Simulation summary

PET-OMAD-S (machine-learned potential) run on L10 NiZn, -2.4% isotropic strain within the (001) plane finished: min. optical phonon freq. at Γ (imag. as negative) = 210.7 1/cm
TPSS run on orthorhombic ZnSiN₂, (001) biaxial strain, ε_∥ = +1%, ε_⊥ = 0 finished: m_e* = 0.33 m_0
DFT-LDA run on In2AlSb3 in C222 finished: energy per atom referenced to the I4̄m2 atomic arrangement = -2.468 meV atom⁻¹
BKS (force field) run on SiO2 in C2/c, +3% uniaxial strain along [001], other dimensions held (remark: doubtful: it relaxed to a cell whose proportions differ from the given one's by over 8%) finished: energy relative to the unstrained structure = 2.973 meV atom⁻¹, uniaxial stress (tension positive) = 2.351 GPa
GGA-PBE run on WZrS4, sheet, -1% uniaxial strain in its plane, at right angles to a shortest lattice vector finished: average DOS within approximately ±0.2 eV of the Fermi level = 0.597 states/eV per atom, energy relative to the unstrained structure = 1.054 meV atom⁻¹, uniaxial stress as force per unit width (positive for tension) = -0.906 N/m
r2SCAN meta-GGA run on Al4ZrC4 in P-3m1, +1.5% shear strain between [11-20] and [0001] finished: ⟨d_NN⟩ = 2.037 Å, shortest C nearest-neighbour distance = 1.916 Å, maximum first-shell C–neighbour separation r_max = 2.391 Å
GGA-PBE run on CdCrF4 in I4/mcm, +1.5% shear strain between [110] and [001] finished: highest spin magnetic moment among all atomic sites = 3.650 μB, energy relative to the unstrained structure = 0.286 meV atom⁻¹, τ_shear = 0.454 GPa
SevenNet-0 (machine-learned potential) run on Al₄PAs₃ in Amm2, No. 38 finished: mean atomic volume = 23 Å³ per atom
PBEsol+D3 run on delafossite CuInO₂ in R3̄m, No. 166, (112̄0) biaxial strain, ε_∥ = +1.6%, ε_⊥ = 0 finished: energy relative to the unstrained structure = 7.511 meV atom⁻¹, average of the two in-plane principal stresses (tension taken as positive) = 5.299 GPa
DFT-LDA run on NbWMoC3 in P-6m2, P-6m2 order with 14% unlike pairs (remark: doubtful: it includes the strain energy of another functional's geometry) finished: energy per atom referenced to the P3m1 atomic arrangement = 2.982 meV atom⁻¹
GW (G0W0 from PBE) run on WMoSe4 in P-6m2, +3% biaxial strain in the (0001) plane (remark: doubtful) finished: theoretical VBM–CBM gap = 0.9 eV [lab value: Mo0.5W0.5Se2 (monolayer, P63/mmc): optical gap 1.63 eV (monolayer, 12 K, photoluminescence)]
DFT-LDA run on NaCrO₂ in C2/m, No. 12, -1.5% isotropic strain within the (001) plane finished: net magnetization = 0.0 μB per atom
GGA-PBEsol run on SMoO₆ in P4/n, No. 85 (remark: doubtful) finished: harmonic mean of the directional hole effective masses = 1.020 m_0
r2SCAN meta-GGA run on HfOsSi in P-62m, +2.4% uniaxial strain along [11-20] (remark: doubtful: the average over energy may be far from the value at the Fermi level itself, and can even change the other way) finished: average DOS within approximately ±0.2 eV of the Fermi level = 0.415 states/eV per atom
PET-OMat-S (machine-learned potential) run on Zn₂SSe in P3m1, No. 156 finished: mean atomic volume = 22 Å³ per atom
SCAN run on CsInMoS₄ in F4̄3m, No. 216 finished: theoretical VBM–CBM gap = 1.1 eV
GGA-PBE run on GeSiC₂ in P4̄m2, No. 115, -2.25% isotropic strain within the (001) plane finished: min. optical phonon freq. at Γ (imag. as negative) = 280.6 1/cm, mean electronic dielectric constant ε_∞ = 7.428
GGA-PBEsol run on CdZnTe₂ in P4̄m2, No. 115, lattice fixed to that of HgZnTe₂ finished: theoretical minimum direct energy gap = 0.832 eV
MACE-MPA-0 (machine-learned potential) run on NbCoTe2, sheet, -2% biaxial strain in its plane finished: min. optical phonon freq. at Γ (imag. as negative) = 21.78 1/cm
GGA-PBEsol run on Sr₂AlNbO₆ in I4/m, No. 87 finished: formation energy = -3.1 eV atom⁻¹
rSCAN run on Cd₂SeTe in R3m, No. 160 finished: theoretical minimum direct energy gap = 0.591 eV
PET-OMat-S (machine-learned potential) run on RuCo₅ in C2/m, No. 12, -1% isotropic strain within the (100) plane finished: energy relative to the unstrained structure = 2.904 meV atom⁻¹, average of the two in-plane principal stresses (tension taken as positive) = -4.150 GPa
HSE06@PBE run on Bi₂O₂Se in I4/mmm, No. 139, +2.4% isotropic strain within the (110) plane finished: theoretical VBM–CBM gap = 1.1 eV
GGA-PBE run on MgCo₂O₃ in P3m1, No. 156 finished: net magnetization = 1.0 μB per atom
HSE06 hybrid DFT run on PbSrZr₂O₆ in P4mm, No. 99 finished: theoretical minimum direct energy gap = 4.711 eV
PET-MAD-S 1.6 (machine-learned potential) run on Nb₂AlN₃ in C2/m, No. 12 finished: G_H = 145.1 GPa, Young's modulus (Voigt–Reuss–Hill average) = 368.9 GPa, Poisson's ratio (Hill) = 0.271, polycrystalline longitudinal sound velocity = 8.082 km/s, shear sound speed (polycrystalline) = 4.527 km/s, θ_D from the mean sound velocity = 697.2 K
DFT-LDA run on half-Heusler YPtBi (remark: without LO-TO splitting) finished: ω_max(Γ) = 169 1/cm
GW (G0W0 from PBE) run on MgAgAs-type ScAuSn, uniaxial strain ε = +1.5% along [001] (remark: doubtful: the gap is so narrow that the bands may be crossed or inverted) finished: theoretical VBM–CBM gap = 0.1 eV
GGA-PBEsol run on RuTiS₄ in Cmmm, No. 65, external pressure of 7.5 GPa finished: theoretical VBM–CBM gap = 0.0 eV
DFT-LDA run on InF₃ in Pm3̄m, No. 221, -1.2% isotropic strain within the (001) plane finished: energy relative to the unstrained structure = 4.461 meV atom⁻¹, average of the two in-plane principal stresses (tension taken as positive) = -3.575 GPa
MACE-MPA-0 (machine-learned potential) run on ScNbN₂Br₂ in P6̄m2, No. 187 finished: K_0 = 61 GPa
HSE06@PBE run on MgS₂ in R3̄m, No. 166 finished: theoretical VBM–CBM gap = 2.1 eV